(010) Ca6AgGa5 surface [Cmmm, orthorhombic], 15.3 Å film
functional: DFT-r2SCAN
specific surface energy: 0.8 J/m2

cesium hexafluoroplatinate(IV) [Fm-3m, cubic], (110)-oriented surface, 6.3 Å film
functional: PBE0@PBE
calculated minimum direct energy gap: 5.711 eV

KRhSe2 [C2/m, monoclinic]
functional: DFT-r2SCAN
elastic stiffness constant C44: 29.58 GPa
Poisson's ratio (Voigt–Reuss–Hill average): 0.266
longitudinal sound velocity vl (polycrystalline): 4.379 km/s
vt (polycrystal): 2.472 km/s
Debye temperature (elastic): 287.4 K

(10-10) Mo2PtC surface [P-3m1, trigonal], 7.5 Å film
functional: v2-sregTM
electron work function: 4.3 eV

Ti2Pt3Ni3 [Pmmm, orthorhombic], manganese dopant on a titanium site (MnTi), 1 in 8
functional: DFT-PBEsol
substitution energy E_sub: 1.7 eV

(100) BeAg2SnS4 surface [I-4, tetragonal], 11.3 Å film
functional: DFT-HSE06
calculated minimum direct energy gap: 2.499 eV

copper iron sulfide [I-42d, tetragonal]
functional: WC
remark: not the ground state; doubtful: it includes the strain energy of another functional's geometry
E_form: -0.3 eV/atom
experiment: formation enthalpy = -194 kJ/mol, or -0.502 eV per atom (at 298.15 K, from equilibrium measurements)

CrB-type manganese monoboride, cobalt dopant on a manganese site (CoMn), 1 in 12
functional: DFT-r2SCAN
lattice constant a: 2.976 Å
cell parameter along the b axis: 7.633 Å
lattice parameter c: 2.938 Å
average distance from the dopant site to its 7 nearest neighbors: 2.192 Å
relative change in volume per atom: 0.013 %

SrMgHfPt2 [I-4m2, tetragonal], cobalt dopant on a platinum site (CoPt), 1 in 10
functional: DFT-PBEsol
density of states N(E) averaged over approximately EF ± 0.4 eV: 0.649 states/eV per atom

Sc3PdO [Cmcm, orthorhombic]
functional: SevenNet-l3i5 (machine-learned potential)
E_form: -1.5 eV/atom

(100) BaAu2BiSb surface [P4/nmm, tetragonal], 9.9 Å film
functional: SOGGA
remark: doubtful: it includes the strain energy of another functional's geometry
specific surface energy: 0.6 J/m2

(11-20) hexagonal vanadium disilicide surface, 7.5 Å film
functional: DFT-HSE06
density of states N(E) averaged over approximately EF ± 0.2 eV: 0.386 states/eV per atom

(100) Cs2PbBr4 surface [C2/m, monoclinic], 18.7 Å film
functional: DFT-r2SCAN
calculated minimum direct energy gap: 3.442 eV

CaPS3 [C2/m, monoclinic]
functional: DFT (LDA)
directional harmonic mean hole mass ⟨1/mh*⟩⁻¹: 1.115 m₀

NaCuZnSnS4 [I-4, tetragonal]
functional: DFT-PBEsol
mass density: 3.808 g cm⁻³
mean nearest-neighbour distance: 2.358 Å
lattice constant a: 5.490 Å
lattice parameter c: 11.54 Å
mean Na–neighbor distance (4 nearest neighbors): 2.621 Å
mean Cu–neighbor distance (4 nearest neighbors): 2.290 Å

Co6Al5Ge [Cmmm], Cu substituting for Co (14-fold site), 16.7% Cu
functional: DFT-HSE06
density of states N(E) averaged over approximately EF ± 0.4 eV: 0.206 states/eV per atom
spin polarization P close to the Fermi level: -2.07 %
total spin magnetic moment of the cell: 4.555 μ_B
maximum site-projected spin moment: 1.247 μ_B

tetragonal LaVO4 [I41/amd], Er substituting for La, 1 in 6
functional: DFT-PBEsol
lattice constant a: 7.381 Å
lattice parameter c: 6.439 Å
average distance from the dopant site to its 8 nearest neighbors: 2.397 Å
relative change in volume per atom: -2.104 %

stibnite antimony trisulfide [Pnma, orthorhombic], mercury dopant on an antimony site (HgSb) (3-fold site), 1 in 16
functional: rVV10
remark: doubtful: the moment doesn't fit the electron count, so bands are partly filled on this k-mesh
total spin magnetic moment of the cell: 0.764 μ_B
maximum site-projected spin moment: 0.099 μ_B

Ga5Al3Sb8 [Cm], neutral Sb-on-Ga antisite (site 3 of 5), 48-atom cell
functional: DFT-HSE06
calculated widest gap in the density of states around EF: 0.366 eV
calculated HOMO-LUMO energy gap ΔEHL: 0.158 eV
total spin magnetic moment of the cell: 0.000 μ_B
maximum site-projected spin moment: 0.000 μ_B

Rb2NaCrF6 [Fm-3m], (110) surface, 11.9 Å film
functional: DFT (LDA)
net spin moment: 0.3 μB/atom

Sr2TeBr2 [R-3m, rhombohedral], neutral bromine antisite on the tellurium site (BrTe), 35-atom cell, from the pure elements
functional: HSE06+D3(BJ)
remark: doubtful: it includes the strain energy of another functional's geometry
defect formation energy: 0.7 eV

InBiTe2 [R3m], (11-20) surface, 8.8 Å film
functional: HISS
electron affinity χ: 3.6 eV

(101) Pt4NiAg surface [P4/mmm, tetragonal], 10.7 Å film
functional: DFT-PBEsol
electron work function: 5.2 eV

Al4SiN2S [Fmm2, orthorhombic]
functional: DFT-r2SCAN
mass density: 2.701 g cm⁻³
mean nearest-neighbour distance: 2.067 Å
mean Si–neighbor distance (4 nearest neighbors): 2.314 Å